First-principles data

compound & symmetry & system & method & remark & result & expt. \\
\hline
Tl$_{2}$CuNiCl$_{6}$ & #164 & - & TM & - & theoretical VBM–CBM gap 0.00 eV & - \\
WMoCo$_{8}$Al$_{2}$ & #156 & - & SevenNet-l3i5 (machine-learned potential) & without LO-TO splitting & highest phonon wavenumber at q = 0 (without LO–TO splitting) 369 cm⁻¹ & - \\
Be$_{4}$FeSi & #216 & - & r2SCAN & - & directionally averaged hole effective mass (harmonic mean) 1.606 m₀; Voigt–Reuss–Hill shear modulus 174.3 GPa; Young's modulus E in the Hill approximation 398.2 GPa; C11 452.2 GPa; C12 52.16 GPa & - \\
AlB4P4Sb & Imm2 & - & MACE-MPA-0 (machine-learned potential) & without LO-TO splitting & highest phonon wavenumber at q = 0 (without LO–TO splitting) 525 cm⁻¹ & - \\
MnO & Cm & at 8 GPa & HSE06 & - & theoretical VBM–CBM gap 1.94 eV & MnO (Fm-3m) at ambient pressure: band gap = 3.7 eV \\
Rh$_{4}$NiPtZn$_{6}$ & #139 & - & MACE-MPA-0 (machine-learned potential) & - & compression modulus 157 GPa & - \\
Hf$_{4}$TiBN$_{4}$ & #87 & - & revTPSS & - & density of states within about 0.2 eV of the Fermi energy 0.283 states/eV per atom & - \\
Hg$_{6}$S$_{4}$SeTe & #156 & -3% uniaxial strain along [11-20], other dimensions held & PBE0 & doubtful & theoretical VBM–CBM gap 0.76 eV & - \\
orthorhombic BiNiO3 & Pnma & - & OFR2 & - & theoretical VBM–CBM gap 0.00 eV & BiNiO3 (triclinic distorted perovskite, P-1): band gap = 1.1 eV (powder, soft X-ray emission and absorption) \\
Mn$_{3}$NbZn$_{8}$ & #156 & on the lattice of Ti3NbZn8 & r2SCAN & - & mean distance to the closest neighbouring atom 2.595 Å; avg. NN distance at the Mn site (16 neighbors) 2.971 Å & - \\
Ag$_{2}$Ni$_{5}$ & #139 & - & PET-OMat-S (machine-learned potential) & - & Voigt–Reuss–Hill shear modulus 46.82 GPa; Young's modulus E in the Hill approximation 127.3 GPa; C11 221.7 GPa; C12 95.30 GPa; C13 141.1 GPa; C33 165.3 GPa & - \\
TiCoCu & #107 & - & r2SCAN & - & average volume per atom 12.7 A^3/atom & - \\
MoAlGe & #107 & - & PET-OMat-S (machine-learned potential) & - & Voigt–Reuss–Hill shear modulus 62.82 GPa; Young's modulus E in the Hill approximation 165.5 GPa; C11 193.0 GPa; C12 178.4 GPa; C13 90.64 GPa; C33 253.2 GPa & - \\
FeI$_{4}$ & #121 & - & r2SCAN & - & total magnetic moment per atom 0.80 Bohr magnetons per atom & - \\
HfTiPd$_{4}$ & #131 & - & PET-OMat-S (machine-learned potential) & - & average volume per atom 16.4 A^3/atom & - \\
Ga6BAs7 & R3m & - & MS1 & - & theoretical E$_{g}$ (direct) 0.308 eV & - \\
TaIr5 & C2/m & - & r2SCAN & - & compression modulus 350 GPa & - \\
tetragonal silver indium selenide & - & +0.8% uniaxial strain along [001] & PBEsol & - & average volume per atom 27.3 A^3/atom & unstrained AgInSe2 (I-42d): volume = 27.27 Å³/atom (diffraction) \\
Hf$_{3}$V$_{2}$C$_{3}$N$_{2}$ & #139 & - & r2SCAN & - & softest optical mode frequency at q = 0 (negative if unstable) 96.23 cm⁻¹ & - \\
Fe$_{2}$CoPdNi$_{4}$ & #123 & on the lattice of Fe2PtPdNi4 & HSE06 & - & total magnetic moment per atom 1.50 Bohr magnetons per atom & - \\
BeZn$_{3}$TeS$_{3}$ & #44 & Cm order with 42% unlike pairs & r2SCAN & - & strong-absorption onset (α = 10 μm⁻¹) 3.735 eV; R(589 nm) 20.31 %; 589 nm refractive index 2.641; imaginary part of the refractive index at 589 nm 0.017; 193 nm refractive index 2.506; imaginary part of the refractive index at 193 nm 2.428 & - \\
Co$_{2}$Pt$_{2}$Ni$_{3}$ & #65 & - & PBEsol & - & average volume per atom 12.0 A^3/atom & - \\
Pb$_{2}$BeZnSe$_{4}$ & #47 & - & r2SCAN & - & density of states within about 0.2 eV of the Fermi energy 0.250 states/eV per atom & - \\
MnS$_{5}$F & #5 & - & HSE06 & - & density of states within about 0.2 eV of the Fermi energy 0.193 states/eV per atom; spin polarization near the Fermi level 25.43 %; largest single-site spin moment (m$_{max}$) 4.199 Bohr magnetons & - \\